DFT results

Task: estimate the LDA result for ZnSnO2 (P4/nmm) (superlattice with 4/4 periodicity).
Answer: cell volume per atom 13.6 Å3/atom

Q: What does GGA-PBE give for HfZrN2 (P-6m2)?
A: The N(E) within ~0.4 eV of EF is 0.253 states/eV per atom.

Q: What does GGA-PBE give for ScInN2 (P3m1) (superlattice with 3/3 periodicity)?
A: The hole effective mass mh* harmonically averaged over directions is 0.531 mₑ.

Q: What does HSE06@PBE give for Cs4PdPtC4 (P-3m1) (superlattice with 1/1 periodicity)?
A: The theoretical energy band gap is 2.43 eV.

Task: estimate the LDA result for a sheet of MoTe2 (two layers, turned 180°, Te over a hollow).
Answer: EA 4.04 eV

Q: What does GGA-PBE give for Pb2Sn2SeSTe2 (Pm) (superlattice with 1/1 periodicity) (remark: doubtful: the gap is so narrow that the bands may be inverted)?
A: The effective mass of electrons is 0.14 mₑ.

Task: estimate the r2SCAN+rVV10 result for a sheet of WS2.
Answer: E_form -0.91 eV/atom

Q: What does GGA-PBEsol give for Ga2AlInN2As2 (P3m1) (superlattice with 3/3 periodicity)?
A: The cell volume per atom is 17.5 Å3/atom.

Q: What does GGA-PBEsol give for HgMgSe2 (P63mc) (remark: doubtful: the gap is so narrow that the bands may be inverted)?
A: The hole effective mass mh* harmonically averaged over directions is 0.095 mₑ.

Task: estimate the GGA-PBEsol result for Sc2InN3 (P3m1).
Answer: effective mass of electrons 0.27 mₑ

Q: What does PET-OMat-S (machine-learned potential) give for Pt6SbAs (I4mm) (superlattice with 1/1 periodicity)?
A: The cell volume per atom is 16.8 Å3/atom.

Q: What does PET-MAD-S 1.6 (machine-learned potential) give for HfZrC2 (P-6m2)?
A: The cell volume per atom is 12.8 Å3/atom.

Task: estimate the MACE-MPA-0 (machine-learned potential) result for SrPd2AsP (I4mm).
Answer: bulk modulus K 82 GPa

Task: estimate the PW91 result for Mg3Zn3S4Se2 (R3) (superlattice with 1/1 periodicity) (remark: doubtful: it includes the strain energy of another functional's geometry).
Answer: E_form -1.11 eV/atom

Task: estimate the GGA-PBE result for MnFe2Ni (Pmmm).
Answer: total magnetic moment per atom 2.20 μ_B/atom

Q: What does r2SCAN+D3(BJ) give for a 2D sheet of Al2GeI2 (2L, θ = 180°, I atop Al)?
A: The N(E) within ~0.2 eV of EF is 0.186 states/eV per atom.

Task: estimate the r2SCAN+D3(BJ) result for a sheet of BiSbSTe2 (two layers, parallel, Te over Te).
Answer: bilayer binding energy 0.319 J m-2

Task: estimate the r²SCAN result for CoPtNi (P3m1) (remark: doubtful: it includes the strain energy of another functional's geometry).
Answer: E_form -0.01 eV/atom

Task: estimate the MACE-MPA-0 (machine-learned potential) result for PdPtGeSi (Pmc21) (superlattice with 1/1 periodicity).
Answer: GH 51.49 GPa, Hill Young's modulus EH 138.2 GPa, maximum zone-centre vibrational frequency of the computational cell 331.1 cm-1, Hill-averaged Poisson ratio 0.342, longitudinal sound velocity vl (polycrystalline) 4.500 km s⁻¹ and transverse elastic wave velocity in the polycrystal 2.206 km s⁻¹

Task: estimate the HSEsol result for a sheet of MgCl2.
Answer: theoretical minimum direct band gap 7.376 eV

Q: What does PBE+D3(BJ) give for a 2D sheet of ScSbSe2Te (untwisted bilayer, Te over deeper-lying Se)?
A: The unit-cell parameter a is 3.982 angstrom, the nearest-neighbor distance averaged over all atoms is 2.799 angstrom, the out-of-plane distance between the outermost atoms is 16.38 angstrom and the centre-to-centre interlayer spacing is 9.614 angstrom.

Q: What does r²SCAN give for Al2Ga2SbAs3 (P3m1) (superlattice with 2/2 periodicity) (remark: doubtful: the gap is so narrow that the bands may be inverted)?
A: The effective mass of electrons is 0.09 mₑ.

Q: What does GGA-PBE give for paraelectric LiNbO3?
A: The cell volume per atom is 10.9 Å3/atom.
When LiNbO3 (R-3c) is measured, the volume is 10.29 Å³/atom (diffraction).

Task: estimate the revPBE result for fcc Pd (remark: doubtful).
Answer: N(E) within ~0.4 eV of EF 1.607 states/eV per atom

Q: What does PET-MAD-S 1.6 (machine-learned potential) give for HfTiB2 (Pmc21)?
A: The E_form is -0.88 eV/atom.

Q: What does LDA give for orthorhombic SiS2?
A: The effective mass of electrons is 0.89 mₑ.

Q: What does PW91 give for RuOs (P-3m1) (superlattice with 2/2 periodicity)?
A: The N(E) within ~0.4 eV of EF is 0.749 states/eV per atom.

Task: estimate the Stillinger-Weber (force field) result for CdHg2Zn3Se3S3 (Cm) (superlattice with 1/1 periodicity).
Answer: GH 28.39 GPa, Hill Young's modulus EH 74.85 GPa, maximum zone-centre vibrational frequency of the computational cell 425.3 cm-1, Hill-averaged Poisson ratio 0.318, longitudinal sound velocity vl (polycrystalline) 4.184 km s⁻¹ and transverse elastic wave velocity in the polycrystal 2.160 km s⁻¹

Q: What does GGA-PBE give for CuPt-ordered Ga2SbAs (R3m)?
A: The E_form is -0.23 eV/atom.

Q: What does vdW-DF2 give for a 2D sheet of CoBr2 (two monolayers in the same orientation, bromine above cobalt)?
A: The total magnetic moment per atom is 1.00 μ_B/atom.

Task: estimate the PBE+D3(BJ) result for a sheet of Pt3Se4Te2 (two layers, turned 180°, Se over Te) (remark: doubtful).
Answer: N(E) within ~0.2 eV of EF 0.270 states/eV per atom

Q: What does GGA-PBEsol give for CuAu-ordered GaInSb2 (P-4m2) (remark: doubtful: it includes the strain energy of another functional's geometry)?
A: The E_form is -0.08 eV/atom.